- Li2IrGa in F-43m, Si substituting for Ga, 1 in 8: DFT (LDA) density of states within about 0.4 eV of the Fermi level 0.301 states/eV per atom
- ordered CsPbCl1.5IBr0.5 in Pmmm, no. 47: MACE-MPA-0 (machine-learned potential) volume 44 Å³/atom
- Fe2SSe in P4mm: DFT (LDA) density of states within about 0.2 eV of the Fermi level 0.633 states/eV per atom, mean Fermi velocity 2.747 10⁵ m/s
- A15 Nb3Au: r²SCAN+rVV10 volume 18 Å³/atom; vs experiment: volume 17.66 Å³/atom (diffraction)
- NaSi2N3 in Cmc21, no. 36, (1 1 0) facet, film 9.5 angstroms in thickness: DFT-PBEsol electron affinity 1.4 eV
- NiSi in Pmmn, no. 59: rSCAN (remark: doubtful: it includes the strain energy of another functional's geometry) energy of formation -0.4 eV/atom; vs experiment: NiSi (Pnma): formation enthalpy -85.772 kJ/mol
- MgSn2O3 in P21/m, no. 11, (0 1 0) facet, film 4.0 angstroms in thickness: DFT-PBE surface energy 0.5 J/m2
- Ge6Si in C2/m, no. 12, Ge_Si×, supercell of 56 atoms: HSEsol calculated widest gap near the Fermi level 0.633 eV, calculated gap between filled and empty levels 0.633 eV